DFT results

crystal, symmetry, case, functional, remark, maximum zone-center phonon frequency (no LO-TO splitting) [cm-1], measured
TlHBr, Immm, -, GAM, without LO-TO splitting, 4371, -
Sn₄TiS₄Se₆, P3m1, at 4 GPa, CHGNet 0.3.0+D3(BJ) (machine-learned potential), without LO-TO splitting, 297, -
δ-Pd₂Al₃, P-3m1, -, MACE-MPA-0 (machine-learned potential), without LO-TO splitting, 314, -
ZrS2, R-3m, on the lattice of ZrSe2, r2SCAN+rVV10, without LO-TO splitting, 306, "unstrained ZrS2 (1T trigonal, P-3m1): highest zone-centre phonon 334 cm⁻¹ (300 K, micro-Raman spectroscopy)"
TiSi2C3, P3m1, -, PBEsol, without LO-TO splitting, 817, -
RuGe₂, C2/m, -, PBEsol, without LO-TO splitting, 333, -
Lu2AsBi, R-3m, +2.4% biaxial strain in the (0001) plane, CHGNet 0.3.0 (machine-learned potential), without LO-TO splitting, 134, -
K₃HCl₂, P-3m1, -, PBEsol, without LO-TO splitting, 612, -
MgLaNi2Sb2, P-3m1, on the lattice of MgLaNi2As2, PBEsol, without LO-TO splitting, 341, -
LiSrZnF6, P312, +0.75% biaxial strain in the (0001) plane, PBEsol, without LO-TO splitting, 449, -
BaSrAgBi, F-43m, +1.5% biaxial strain in the (111) plane, HSE06, without LO-TO splitting, 98, -
rutile MoO2, P42/mnm, -, HSE06, without LO-TO splitting, 584, "MoO2 (monoclinic, P21/c): highest zone-centre phonon 740 cm⁻¹ (film, Raman spectroscopy)"
RhPd₅, P4/mmm, -2% biaxial strain in the (100) plane, HSE06, without LO-TO splitting, 242, -
FeNi₄, Immm, -, PBEsol, without LO-TO splitting, 281, -
CaMg3H4N4, P2, -, PBEsol, without LO-TO splitting, 3153, -
Na₃WO₃F₃, R3, -, PET-OMat-S+D3(BJ) (machine-learned potential), without LO-TO splitting, 877, -
InSbS₄, C2/m, -, PET-OMAD-S (machine-learned potential), without LO-TO splitting, 332, -
In₂AlGaS₄, I-42m, on the lattice of In2AlGaSe4, PET-MAD-S 1.6 (machine-learned potential), without LO-TO splitting, 451, -
2H-ScCuO₂, P6₃/mmc, -2% uniaxial strain along [1-100], PBEsol, without LO-TO splitting, 742, -
GeSe₂ (germanium(IV) selenide), I-42d, "+3% biaxial strain in the (110) plane, other dimensions held", PBEsol, without LO-TO splitting, 283, -
Ga5Al2P3Sb4, R3m, at 3 GPa, PET-OMAD-S+D3(BJ) (machine-learned potential), without LO-TO splitting, 455, -
Zr₅Zn, P-62m, +1.5% shear strain between [1-100] and [11-20], PBEsol, without LO-TO splitting, 190, -
Sr₂CaS₃, P-3m1, -, PET-OMAD-S (machine-learned potential), without LO-TO splitting, 288, -
Hg₅SSe₄, I4/mmm, -, r2SCAN, without LO-TO splitting, 190, -
SnSe, I4/mmm, at 2 GPa, r2SCAN+rVV10, without LO-TO splitting, 165, -
MgCd₂HgS₄, Pm, +1.2% uniaxial strain along [001], PBEsol, without LO-TO splitting, 331, -
PS, C2/c, at 1 GPa, rVV10, without LO-TO splitting, 438, -
Sc2Co2MnRuGe4, C222, -, r2SCAN, not the ground state; without LO-TO splitting, 326, -
WTaTiC₃, P-6, -, PET-OMat-S (machine-learned potential), without LO-TO splitting, 649, -
KLiSnS₂, C2/m, -, r2SCAN, without LO-TO splitting, 456, -
Ga₂Se₃ (gallium sesquiselenide), Pnma, on the lattice of Sb2Se3, r2SCAN+rVV10, without LO-TO splitting, 323, -
SrMg₂Sn₂, I4/mmm, -1.2% uniaxial strain along [110], MACE-MPA-0 (machine-learned potential), without LO-TO splitting, 229, -